Simulation summary

indium antimonate [Cmcm]; DD-PBE0; calculated minimum direct energy gap: 3.630 eV
PbCd₄Te₂Se₃ [Cm]; r2SCAN; density ρ: 5.829 g/cm3; average nearest-neighbor distance ⟨dNN⟩: 2.716 Å; lattice parameter a: 22.58 Å; b-axis lattice constant: 4.528 Å; lattice parameter c: 6.534 Å; conventional unit cell angle β: 101.5 degrees
intermetallic MgSc₂In [P4/mmm]; LAK; density of states N(E) averaged over approximately EF ± 0.2 eV: 0.746 states/eV per atom; ⟨vF⟩: 3.092 10⁵ m/s
Cu₂La₂Sb₂N [I4/mmm]; PBEsol; calculated bandgap: 0.00 eV
Cd₂SnPbGe₂P₂As₂ [P1], +1.6% biaxial strain parallel to (100); PBEsol; density of states N(E) averaged over approximately EF ± 0.2 eV: 0.146 states/eV per atom; strain energy: 3.176 meV atom⁻¹; mean in-plane stress σ∥ (positive = tensile): 1.275 GPa
HgB₂C₈N₈ [P-3m1], +3% biaxial strain parallel to (0001); HSE06+D3; lattice parameter a: 8.066 Å; lattice parameter c: 5.865 Å; density ρ: 2.162 g/cm3; average nearest-neighbor distance ⟨dNN⟩: 1.262 Å; shortest center-to-vertex distance in the N coordination polyhedron: 1.150 Å; largest N–ligand distance in the first coordination shell: 1.153 Å [experiment: unstrained HgB2C8N8 (P-3m1): a = 7.817, c = 6.017 Å]
magnesium zinc sulfide (MgZn₄S₅) [I-4m2]; PBEsol; V/N: 19.8 Å^3/atom
La2Zn2AsSbO2 [P4mm], +0.8% biaxial strain in the (001) plane; HSE06; calculated minimum direct energy gap: 0.845 eV; strain energy: 1.258 meV atom⁻¹; mean in-plane stress σ∥ (positive = tensile): 1.221 GPa
yttrium nickel germanide (YNiGe) [P6₃/mmc]; r2SCAN (remark: doubtful: it relaxed to a cell whose proportions differ from the given one's by over 8%; without LO-TO splitting); highest Γ-point phonon frequency: 264 cm⁻¹
lanthanum titanium niobium germanide (La₂TiNbGe₂) [P-4m2], +2% biaxial strain parallel to (001); HISS; calculated bandgap: 0.00 eV
Janus SnSSe [P3m1], [11-20] axis strained uniaxially by +3%; PET-OMAD-S+D3(BJ) (machine-learned potential) (remark: doubtful: it relaxed to a cell whose proportions differ from the given one's by over 8%); V/N: 22.4 Å^3/atom
intermetallic ScCdPt₄ [F-43m]; MACE-MPA-0 (machine-learned potential); formation enthalpy: -0.65 eV atom⁻¹
AlB2-type CrB2 [P6/mmm]; PBEsol; V/N: 7.4 Å^3/atom [experiment: volume = 7.82 Å³/atom (diffraction)]
wurtzite beryllium oxide, -1% biaxial strain parallel to (10-10); r2SCAN+D3(BJ); strain energy: 2.476 meV atom⁻¹; mean in-plane stress σ∥ (positive = tensile): -5.378 GPa
Pb₄CdTeSe₄ [I4/m]; PET-MAD-S 1.6 (machine-learned potential); bulk modulus: 44 GPa
LaYCoNiSe₆ [R3]; r2SCAN; formation enthalpy: -1.11 eV atom⁻¹
calcium metavanadate [C2/m]; PBEsol; calculated minimum direct energy gap: 2.809 eV
niobium nickel silicide (NbNiSi₂) [P4/nmm]; PBEsol; elastic constant C13: 126.6 GPa; elastic constant C33: 277.5 GPa; elastic constant C44: 145.9 GPa; max. atomic spin moment ms: 0.119 μB; polycrystalline Poisson's ratio ν (Hill average): 0.242; polycrystalline longitudinal sound velocity: 7.302 km s⁻¹
cadmium mercury telluride (Cd₃HgTe₄) [P-43m]; r2SCAN; highest Γ-point phonon frequency of the simulation cell: 143.4 cm⁻¹; mixing energy relative to CdTe and HgTe in the F-43m structure: 3.441 meV atom⁻¹
LiSr2O6I [R-3]; LDA; directional harmonic mean hole mass ⟨1/mh*⟩⁻¹: 1.832 m_0
intermetallic Al₃Ni₂ [Immm], -2% biaxial strain parallel to (100); optB88-vdW; density of states N(E) averaged over approximately EF ± 0.2 eV: 0.413 states/eV per atom
cadmium hafnium nitride (CdHfN₂) [P3m1]; PBEsol; calculated minimum direct energy gap: 1.115 eV
TaV2SiC4 [P3m1]; PET-OMat-S (machine-learned potential); V/N: 12.0 Å^3/atom
silver thallium bismuth oxide (Ag₃Tl₂BiO₆) [C2/m]; HSE06; formation enthalpy: -0.50 eV atom⁻¹
MgPbCdSnTe₄ [P2/m]; MACE-MPA-0 (machine-learned potential) (remark: without LO-TO splitting); highest Γ-point phonon frequency: 163 cm⁻¹
tungsten chromium oxide (WCrO₄) [Immm]; optB88-vdW; max. atomic spin moment ms: 2.561 μB
B3P2Bi [P3m1], on the lattice of B3P2Sb; HSE06; density of states N(E) averaged over approximately EF ± 0.4 eV: 0.055 states/eV per atom
intermetallic MoMnFeAl [P4mm], +3.6% (100) biaxial strain, out-of-plane dimension fixed; PBEsol; wavenumber of the lowest-lying optical phonon at the Brillouin zone centre (negative if imaginary): 92.30 cm⁻¹
nickel metasilicate [R-3], [0001] axis strained uniaxially by -2.25%; r2SCAN; net spin moment: 0.40 μB/atom
titanium telluride (Ti₃Te₂) [I4/mmm], with the lattice vectors of Hf₃Te₂; optB88-vdW; calculated bandgap: 0.00 eV
L12 Pt₃Cd, +1.6% (001) biaxial strain, out-of-plane dimension fixed; HSE06; calculated bandgap: 0.00 eV
SrMg2Se3 [Immm], on the lattice of CaMg2Se3; r2SCAN+D3(BJ); calculated minimum direct energy gap: 2.882 eV